MACE-MPA-0 (machine-learned potential) gives Bi1 Hg1 O1 Te1 (space group C2) (remark: without LO-TO splitting) a maximum zone-center phonon frequency (no LO-TO splitting) of 395 1/cm. vdW-DF-cx gives BaSrS2O8 (space group R-3) (at 15 GPa) (remark: without LO-TO splitting) a maximum zone-center phonon frequency (no LO-TO splitting) of 1125 1/cm. r²SCAN predicts that RbSbTe2 (space group R-3m) (remark: without LO-TO splitting) has a maximum zone-center phonon frequency (no LO-TO splitting) of 152 1/cm. Measurements on unstrained P1 Ta1 (non-centrosymmetric body-centred tetragonal (NbAs type), I41md) find a highest zone-centre phonon of 410.9 cm⁻¹ (single crystal, 300 K, polarized micro-Raman). vdW-DF2 predicts that P1 Ta1 (space group I4_1md) (-2.4% [001] uniaxial strain) (remark: without LO-TO splitting) has a maximum zone-center phonon frequency (no LO-TO splitting) of 390 1/cm. r²SCAN predicts that Al3 As4 In1 (space group P-43m) (under 3 GPa pressure) (remark: without LO-TO splitting) has a maximum zone-center phonon frequency (no LO-TO splitting) of 384 1/cm. HSE06 predicts that Au2 Bi1 Cu2 Sn1 (space group I4mm) (remark: without LO-TO splitting) has a maximum zone-center phonon frequency (no LO-TO splitting) of 175 1/cm. PBEsol gives Al5 As3 P2 (space group I-4m2) ((110) biaxial strain, ε_∥ = +2%, ε_⊥ = 0) (remark: without LO-TO splitting) a maximum zone-center phonon frequency (no LO-TO splitting) of 424 1/cm. Experimentally, P4 Si3 (P-43m) has a highest zone-centre phonon of 494 cm⁻¹ (nanostructure, infrared absorption). PBEsol gives P4 Si3 (space group P6_3/m) (remark: without LO-TO splitting) a maximum zone-center phonon frequency (no LO-TO splitting) of 533 1/cm. Measurements on unstrained CoSi (P213) find a highest zone-centre phonon of 420 cm⁻¹ (single crystal, infrared reflectivity). GFN1-xTB (tight binding) predicts that B20 CoSi (space group P2_13) (ε = +2.4% along [110], all other strain components zero) (remark: without LO-TO splitting) has a maximum zone-center phonon frequency (no LO-TO splitting) of 395 1/cm. In experiments on unstrained Si (4-layer polytype, P63/mmc), the highest zone-centre phonon is 516 cm⁻¹ (powder, Raman at room temperature). SCC-DFTB (tight binding) predicts that 2H-Si ((0001) biaxial strain, ε_∥ = +1.5%, ε_⊥ = 0) (remark: without LO-TO splitting) has a maximum zone-center phonon frequency (no LO-TO splitting) of 500 1/cm. r²SCAN gives TiFeCoSi (space group F-43m) (+0.75% biaxial strain in the (001) plane) (remark: without LO-TO splitting) a maximum zone-center phonon frequency (no LO-TO splitting) of 345 1/cm. PBEsol gives Co1 Hf1 Ni1 Zr1 (space group Amm2) ((001) plane strained biaxially by -2%) (remark: without LO-TO splitting) a maximum zone-center phonon frequency (no LO-TO splitting) of 236 1/cm. optB88-vdW predicts that B19 VPt (remark: without LO-TO splitting) has a maximum zone-center phonon frequency (no LO-TO splitting) of 251 1/cm. MACE-MPA-0 (machine-learned potential) gives Ge1 N1 O2 Y1 (space group Imma) (remark: without LO-TO splitting) a maximum zone-center phonon frequency (no LO-TO splitting) of 721 1/cm. HSE06 predicts that Hf2 S1 (space group P6_3/mmc) ((10-10) plane strained biaxially by +2.4%) (remark: without LO-TO splitting) has a maximum zone-center phonon frequency (no LO-TO splitting) of 301 1/cm. vdW-DF-C09 gives PbGe2Si5 (space group I-42m) (remark: without LO-TO splitting) a maximum zone-center phonon frequency (no LO-TO splitting) of 484 1/cm. PET-OMat-S (machine-learned potential) predicts that Ti2CuZn (space group I4/mmm) (remark: without LO-TO splitting) has a maximum zone-center phonon frequency (no LO-TO splitting) of 244 1/cm. r²SCAN predicts that Ga1 Ti5 (space group Cmmm) (+2% [001] uniaxial strain) (remark: without LO-TO splitting) has a maximum zone-center phonon frequency (no LO-TO splitting) of 262 1/cm. HSE06 predicts that Au1 F6 Mg1 Na1 (space group P312) (remark: doubtful: the cells may be in different spin or electronic states, so their differences needn't come from the stated change; without LO-TO splitting) has a maximum zone-center phonon frequency (no LO-TO splitting) of 858 1/cm. MACE-MPA-0 (machine-learned potential) predicts that Ga1 Ir1 Ru1 V1 (space group F-43m) (remark: without LO-TO splitting) has a maximum zone-center phonon frequency (no LO-TO splitting) of 224 1/cm. r²SCAN gives Sb2 V1 (space group I4/mcm) ((110) plane strained biaxially by -3%) (remark: without LO-TO splitting) a maximum zone-center phonon frequency (no LO-TO splitting) of 280 1/cm. PBEsol predicts that LaYPtZn (space group Amm2) (remark: without LO-TO splitting) has a maximum zone-center phonon frequency (no LO-TO splitting) of 175 1/cm. PET-OMat-S (machine-learned potential) predicts that Sr4PtPd (space group C2/m) (remark: without LO-TO splitting) has a maximum zone-center phonon frequency (no LO-TO splitting) of 127 1/cm. MACE-MPA-0 (machine-learned potential) predicts that Cd1 Mg1 Te7 Zn5 (space group Cm) (remark: without LO-TO splitting) has a maximum zone-center phonon frequency (no LO-TO splitting) of 242 1/cm. PET-MAD-S 1.6+D3(BJ) (machine-learned potential) gives Al1 Ga3 Ge2 Rb4 Si2 (space group Imm2) (+2.4% [001] uniaxial strain) (remark: without LO-TO splitting) a maximum zone-center phonon frequency (no LO-TO splitting) of 431 1/cm. PBEsol predicts that Al2 Cu2 Ga1 (space group P-3m1) (remark: without LO-TO splitting) has a maximum zone-center phonon frequency (no LO-TO splitting) of 347 1/cm. MACE-MPA-0 (machine-learned potential) gives Cl2 I1 K1 (space group P6_3/mmc) (remark: without LO-TO splitting) a maximum zone-center phonon frequency (no LO-TO splitting) of 321 1/cm. HSE06 predicts that Cl4 Cs2 Yb1 (space group I4/mmm) (under 4.5 GPa pressure) (remark: without LO-TO splitting) has a maximum zone-center phonon frequency (no LO-TO splitting) of 317 1/cm. HSE06 gives Ag1 Nb5 (space group Cmmm) (+1.5% [100] uniaxial strain) (remark: without LO-TO splitting) a maximum zone-center phonon frequency (no LO-TO splitting) of 239 1/cm. PBEsol gives F6 Sb1 Tl1 (space group C2/m) ((001) plane strained biaxially by +0.5%) (remark: without LO-TO splitting) a maximum zone-center phonon frequency (no LO-TO splitting) of 611 1/cm. HSE06 gives Al7 As5 Sb2 (space group R3m) (under 3 GPa pressure) (remark: without LO-TO splitting) a maximum zone-center phonon frequency (no LO-TO splitting) of 405 1/cm. r²SCAN+D3(BJ) gives Pt2 S5 Se1 V1 (space group P3m1) (remark: without LO-TO splitting) a maximum zone-center phonon frequency (no LO-TO splitting) of 352 1/cm.